trigonal MnS4Ta2 (P-3m1) by r2SCAN+rVV10 => mean atomic volume 17.1 Å^3/atom
La4Sb3S (P2/c) by r2SCAN+rVV10 => mean atomic volume 32.4 Å^3/atom
cubic AsPdSe (P213) by DFT (r2SCAN) => mean atomic volume 19.3 Å^3/atom; vs measured: volume 18.87 Å³/atom (diffraction)
monoclinic O4TaZr (P21/c) by r2SCAN+rVV10 => mean atomic volume 12.3 Å^3/atom
Sc2GaP (Cmcm) by DFT (r2SCAN) => mean atomic volume 19.5 Å^3/atom
monoclinic HfSbTe (C2/m) by DFT (r2SCAN) => mean atomic volume 25.1 Å^3/atom
Ca6N3I2Br (P-3m1) by DFT (r2SCAN) => mean atomic volume 22.0 Å^3/atom
orthorhombic AgPS (Pnma) by r2SCANh => mean atomic volume 20.8 Å^3/atom
CdCr4Se8 (F-43m) by DFT (r2SCAN) => mean atomic volume 22.4 Å^3/atom
rhombohedral CuO3Ta (R-3c) by hybrid DFT (HSE06) => mean atomic volume 11.1 Å^3/atom
NaCu4Sb2 (R-3m) by rev-vdW-DF2 => mean atomic volume 19.0 Å^3/atom
tetragonal BaCo2Si2 (I4/mmm) by DFT (r2SCAN) => mean atomic volume 18.8 Å^3/atom
orthorhombic PdRhSn (Pnma) by DFT (r2SCAN) => mean atomic volume 16.2 Å^3/atom
monoclinic CLa5S4 (C2/m) by DFT (r2SCAN) => mean atomic volume 24.8 Å^3/atom
monoclinic Cu3S8Ta2Tl3 (C2) by DFT (r2SCAN) => mean atomic volume 25.1 Å^3/atom
orthorhombic Mo5Ta6Ti (Cmmm) by r2SCAN+rVV10 => mean atomic volume 16.6 Å^3/atom